When the (100) surface of InGaSb2 in #31 (film thickness 6.7 Å) is calculated with r²SCAN, the average nearest-neighbor distance is 2.696 Å, the geometric slab thickness excluding atomic radii is 5.166 Å and the minimum interatomic distance is 2.628 Å.
When a 2D form of β-InSe (N = 2 layers) is calculated with HSEsol, the valence band maximum below the vacuum level is 6.17 eV.
We ran GGA-PBEsol on the (11-20) surface of Cr2NCl in #156 (film thickness 4.7 Å) (remark: doubtful) and found that its average nearest-neighbor distance is 1.915 Å, its geometric slab thickness excluding atomic radii is 5.279 Å and its minimum interatomic distance is 1.775 Å.
When Co2GeSi in #4 is calculated with PET-OMat-S (machine-learned potential), the cell volume per atom is 11.7 A^3/atom.
We ran GGA-PBE on ZrPtSi in Pnma and found that its lattice constant a is 6.650 Å, its b-axis length is 3.923 Å, its c is 7.614 Å, its ρ_calc is 10.51 g cm⁻³, its average nearest-neighbor distance is 2.588 Å and its minimum interatomic distance is 2.496 Å. In experiments on ZrPtSi (Pnma), a = 6.597, b = 3.902, c = 7.54 Å (powder XRD, on the paper's own axes).
We ran r²SCAN on a sheet of NbWS4 and found that its N(E) within ~0.4 eV of E_F is 0.403 states/eV per atom.
When the (010) surface of FePdNi in #44 (film thickness 8.8 Å) is calculated with GGA-PBEsol, the work function is 4.67 eV.
When BiInSe3 in #160 is calculated with PBE+D3(BJ) (remark: doubtful), the conduction-band effective mass is 0.18 m₀.
When NbCo2 in #227 is calculated with GGA-PBEsol, the lattice constant a is 6.637 Å. Experimentally, NbCo2 (Fd-3m) has a = 6.75 Å (MgCu2 type (C15)).
We ran r²SCAN on Si4GeC3 in #215 (remark: doubtful: it includes the strain energy of another functional's geometry) and found that its mixing enthalpy with respect to F-43m SiC and F-43m SiGe is 427.1 meV/atom.
We ran vdW-DF on a neutral Ru vacancy defect in SrRuO3 in #63 (supercell of 30 atoms) and found that its N(E) within ~0.4 eV of E_F is 0.697 states/eV per atom.
When Hg3S2Te in P3m1 is calculated with rVV10, the computed energy gap between occupied and unoccupied states is 0.000 eV.